First-principles data

Calculations on indium vanadate-III with MACE-MPA-0 (machine-learned potential) yield a compression modulus of 73 GPa. Experimentally, InVO4 (Cmcm) has a bulk modulus of 69 GPa (powder, synchrotron X-ray diffraction in a diamond-anvil cell). With MACE-MPA-0 (machine-learned potential), we obtain for tetragonal Co2CuAl4 intermetallic (I4/mmm) a compression modulus of 121 GPa. Calculations on monoclinic Pd5Sn intermetallic (C2/m) with PBEsol yield a compression modulus of 189 GPa. With EAM (force field), we obtain for rhombohedral Ag3Cu intermetallic (R-3m) a compression modulus of 117 GPa.